Calculated properties

RbKTe3 in Pmmn
functional: r²SCAN
theoretical E_gap: 0.87 eV

Co1 P3 Si3 in Cm, monoclinic
functional: GGA-PBE
theoretical E_gap: 0.61 eV
experiment: Co1 P3 Si3 (P21): band gap 1.46 eV (powder, diffuse reflectance)

LuCmO3 in R-3, rhombohedral
functional: HSE
theoretical E_gap: 4.73 eV

Tl2Cd3Se4 in C222
functional: HSEsol
theoretical E_gap: 1.85 eV

K2S2O7 in C2
functional: HSE
theoretical E_gap: 7.29 eV

Bi1 F1 O1 in Pnma, orthorhombic
functional: HSE
theoretical E_gap: 4.74 eV
experiment: Bi1 F1 O1 (P4/nmm): band gap 3.6 eV (direct)

Ba2TaIrSe6 in P-3m1
functional: HSEsol
theoretical E_gap: 1.04 eV

Cd1 Cl1 F1 in P2_13, cubic
functional: r²SCAN
theoretical E_gap: 3.61 eV

Fe1 S1 in P321, trigonal
functional: HSE
theoretical E_gap: 2.42 eV
experiment: Fe1 S1 (P-62c): band gap 0.1 eV (p-type)

Mn5 O24 Si8 Zr1 in P4/nbm, tetragonal
functional: r2SCAN+U
theoretical E_gap: 1.07 eV

B4 Os4 Pr1 in P4_2/n, tetragonal
functional: GGA-PBE
remark: 4f levels left out
theoretical E_gap: 0.00 eV

Y2TaReN6 in C2
functional: HSE
theoretical E_gap: 2.81 eV

Ga1 Nb2 Rh2 Sb1 in I-42d, tetragonal
functional: HSE
theoretical E_gap: 0.90 eV

Mg1 P2 Rb2 Zn1 in Pmmn, orthorhombic
functional: GGA-PBE
theoretical E_gap: 0.68 eV

As2 O4 Zn1 in P4_2/mbc, tetragonal
functional: DD-r2SCANH with spin-orbit coupling
theoretical E_gap: 5.24 eV

Li5NCl2 in R-3m
functional: r2SCANh
theoretical E_gap: 3.17 eV